First-principles data

HgP4(010) [#14], slab thickness = 10.4 Å by DFT-PBEsol -> theoretical E_g^dir 0.487 eV
ZrHfS4 [#12], 2D form, 1 ML by PBE0@PBE -> theoretical E_g^dir 2.764 eV
wurtzite cadmium sulphide(10-10), slab thickness = 14.3 Å by DFT-PBE -> theoretical E_g^dir 1.442 eV; vs measured: bulk CdS (wurtzite, P63mc): band gap 2.42 eV (at Γ)
AlSe (aluminum monoselenide) [#12], 2D form, 2L by rev-vdW-DF2 -> theoretical E_g^dir 2.435 eV
monoclinic gallium(III) oxide(100), slab thickness = 6.1 Å by HSE06@PBE -> theoretical E_g^dir 3.691 eV; vs measured: bulk Ga2O3 (β, monoclinic, C2/m): smallest direct gap 4.76 eV
ZrHf2S6 [#12], 2D form, 2L by GLLB-SC -> theoretical E_g^dir 2.287 eV
Ga2TeSe [#186] by HSE06@PBE -> theoretical E_g^dir 1.058 eV; vs measured: GaTe0.5Se0.5 (alloy, monoclinic, C2/m): band gap 1.8 eV (nanostructure, photoluminescence)
Al5P2As3 [#119] by r2SCAN+rVV10 -> theoretical E_g^dir 1.888 eV